Computed values

Compound; Space group; System; measured; Theory; Remark; Result
Fe2CoPd; Pmmm; -; -; PBEsol; -; net magnetic moment 1.84 μB/atom
TaMo3S8; Imm2; +1.5% biaxial strain in the (010) plane; -; r²SCAN+D3(BJ); -; volume 18.7 Å³/atom
YScAuGa; P-42m; -; -; PBEsol; -; "density of states within about 0.4 eV of the Fermi level 0.779 states/eV per atom; energy relative to the F-43m order -4.347 meV/atom"
Sc2In3Al2N7; R3m; uniaxially strained by +1.5% along [0001]; -; r2SCAN; -; "hole mass (harmonic mean over directions) 0.606 m_e; energy relative to the unstrained cell 3.019 meV/atom; uniaxial stress, positive in tension 6.151 GPa"
LiAgTe; P4/nmm; -; -; PBEsol; -; density of states within about 0.4 eV of the Fermi level 0.169 states/eV per atom
plumbous bromide; -; two-dimensional (2D) nanosheet, +2.4% equibiaxial in-plane strain; -; BLYP; -; "energy relative to the unstrained cell 4.771 meV/atom; mean in-plane stress, positive in tension 0.443 N/m"
ordered W0.5Mo0.5; Cmmm; biaxially strained by +2.4% in the (100) plane; -; CHGNet 0.3.0 (machine-learned potential); -; "energy relative to the unstrained cell 13.46 meV/atom; mean in-plane stress, positive in tension 5.281 GPa"
Li2Sr2PAs; Pmm2; fixed Li2Ba2PAs cell; -; PBE; -; "mean distance to the nearest neighbour 2.852 Å; mean distance from the Sr site to its 12 nearest neighbours 3.457 Å"
W2VCrN4; Pmm2; -; -; PW91; -; density of states within about 0.4 eV of the Fermi level 0.551 states/eV per atom
Ru2IrNi2Al5; P4mm; -; -; PBEsol; -; "lattice constant a 2.968 Å; lattice constant c 14.38 Å; density 8.473 g/cm³; mean distance to the nearest neighbour 2.521 Å; shortest distance from Al to its first shell of neighbours 2.478 Å; longest distance from Al to its first shell of neighbours 3.041 Å"
FePSe3; R-3; -; -; vdW-DF-cx; doubtful: it includes the strain energy of another functional's geometry; formation energy -0.07 eV/atom
O3-NaScO2; -; under biaxial strain of +3% in the (0001) plane, other dimensions fixed; -; CHGNet 0.3.0 (machine-learned potential); -; "energy relative to the unstrained cell 16.11 meV/atom; mean in-plane stress, positive in tension 6.987 GPa"
ordered AlAs0.75Sb0.25; R3m; biaxially strained by -1% in the (0001) plane; -; GFN1-xTB (tight binding); -; lowest optical phonon at the zone centre (negative if imaginary) -29.04 cm⁻¹
WZrS4; P-3m1; -; -; r²SCAN+D3(BJ); -; volume 20.0 Å³/atom
AgCuSn2; Pnnm; -; -; WC; -; volume 20.7 Å³/atom
sodium tetrathioarsenate; I-43m; -; -; PBEsol; -; "density 2.650 g/cm³; mean distance to the nearest neighbour 2.441 Å; lattice constant a 6.987 Å; mean distance from the As site to its 4 nearest neighbours 2.191 Å"
TiZr2O6; Immm; -; -; revPBE; -; calculated band gap 1.89 eV
CdMnCl4; -; two-dimensional (2D) nanosheet, +2.4% equibiaxial in-plane strain; -; HSE06; -; ionization energy 7.92 eV
ordered Al0.25Ga0.75N; P3m1; uniaxially strained by -0.75% along [11-20]; -; AM05; -; mean electron effective mass 0.20 m_e
ScZn3B; Pm-3m; -; -; r2SCAN; doubtful; volume 14.6 Å³/atom
CaFCl; P63/mmc; -; CaFCl (P4/nmm): volume = 17.23 Å³/atom (diffraction); PET-OMAD-S (machine-learned potential); -; volume 17.7 Å³/atom
ordered Sn0.125Si0.875; I-42m; -; -; PBE; -; volume 22.0 Å³/atom
beta-tritin tetranitride; -; -; Sn3N4 (γ, spinel, Fd-3m): density = 7.42 g/cm³; r2SCAN; -; "lattice constant a 8.856 Å; lattice constant c 3.439 Å; density 5.859 g/cm³; mean distance to the nearest neighbour 2.032 Å"
KScO2; R-3m; +1.5% uniaxial strain along [1-100]; -; mBJ; -; calculated smallest direct gap 5.597 eV